Simulation summary

| compound | space group | system | functional | remark | calculated Eg [eV] | measured |
|---|---|---|---|---|---|---|
| Ru3Mo3N4 | P4mm | - | vdW-DF-cx | - | 0.00 | - |
| A15 vanadium-gallium | - | under +3.6% shear between [110] and [001] | HSE06 | doubtful: the cell isn't fully relaxed | 0.00 | unstrained V3Ga (β, Cr3Si type, Pm-3n): band gap 0 eV (a metal, no gap) |
| ZnGaAlS4 | I-4 | - | HISS | - | 4.70 | - |
| AgScI4 | I-4 | at 3 GPa | HISS | - | 3.77 | - |
| W3MoCo2 | Fmm2 | fixed Nb3MoCo2 cell | HSE06 | - | 0.00 | - |
| rhombohedral lanthanum aluminate | - | (10-10) biaxial strain, ε = +1.6% | HSE06 | - | 5.13 | unstrained LaAlO3 (R-3c): band gap 5.6 eV (single crystal, optical measurement) |
| Co2FeZn | P4/mmm | - | HSE06 | doubtful: it relaxed to a cell whose proportions differ from the given one's by over 8% | 0.00 | - |
| K2NiF4-type dicalcium silicate | - | - | r2SCAN | - | 4.91 | - |
| Ag2ZnSiSe2S2 | Pc | - | DD-RSH-CAM | - | 2.49 | - |
| TiGeO4 | Cmmm | uniaxial strain ε = -0.75% along [001] | DSH | - | 3.77 | - |
| Pb3SnS4 | R-3m | (0001)-plane biaxial strain: +2.4%, cell clamped out of plane | HISS | - | 0.70 | - |
| rock-salt calcium telluride | - | at 1.5 GPa | LDA | - | 1.30 | CaTe (Fm-3m) at ambient pressure: optical gap 4.1 eV |
| ScAlB2N4 | Pm | - | GW (G0W0@r2SCAN) | - | 3.67 | - |
| LaZnAs | P3m1 | fixed LaAuAs cell | LDA | - | 0.00 | - |
| Sr2Au2AsP | Amm2 | - | HISS | - | 0.79 | - |
| WZnAl2 | I-4m2 | at 10 GPa | rMS-RPBEl | - | 0.00 | - |
| Sc6AlN7 | Immm | (001) biaxial strain, ε = -0.8% | HSE06 | - | 1.10 | - |
| In2Al2PAs3 | P3m1 | (10-10)-plane biaxial strain: +2.4%, cell clamped out of plane | DD-RSH-CAM | - | 1.15 | - |
| Ba4Sr2ZrO8 | I4/mmm | - | DD-RSH-CAM+SOC | - | 5.50 | - |
| CaAgSn | C2 | - | r2SCAN | - | 0.00 | - |
| FeIn2 | Fmmm | - | HSE06 | not the ground state | 0.00 | - |
| Sc2SiTe | R-3m | +2% biaxial strain in the (10-10) plane, other dimensions held | HSE06 | - | 0.00 | - |
| SeOF2 | Pca21 | - | HSE06+D3(BJ) | - | 5.69 | - |
| Ca4LaB3O10 | Cm | at 5 GPa | evGW0@r2SCAN | - | 7.17 | - |